DFT results

DFT (r2SCAN) gives cubic NaFeCr₄Se₈ (space group F4̄3m) an E_form of -0.80 eV/atom.

hybrid DFT (HSE06) predicts that monoclinic BiAuS₂ (space group P2₁/m) has a theoretical minimum direct band gap of 1.82 eV.

DFT (r2SCAN) gives orthorhombic VFeSb (space group Cmcm) a ρ of 8.23 g/cm³, a formation energy ΔE_cp relative to the most competing phases of 313 meV/atom, a crystal binding energy relative to isolated atoms of 3.83 eV/atom and an electronic DOS g(E_F) of 0.75 per eV per atom.

the RPA on formation and cohesion (on PBEsol's orbitals) predicts that RhPdAs (space group P4/nmm) has a compound formation energy from RPA total energies of -0.47 eV/atom and an E_coh (RPA) of 4.40 eV/atom.

r2SCAN+U+rVV10 gives orthorhombic lithium manganese dioxide (LiMnO₂) (space group Cmc2₁) an atomic volume of 9.2 Å³ per atom. When LiMnO2 (Pmmn) is measured, the volume is 9.23 Å³/atom (diffraction).

HSEsol predicts that tetragonal CaAl₂Te₄ (space group I4̄) has a net spin moment of 0.00 μB/atom.

DFT (PBE) gives Cs3Tl3SnBi2 (space group Pmn21) a ρ of 5.60 g/cm³ and a crystal binding energy relative to isolated atoms of 2.08 eV/atom.

hybrid DFT (HSE06) predicts that BaAgO2Cl (space group Fmmm) has a theoretical band gap E_g of 2.63 eV.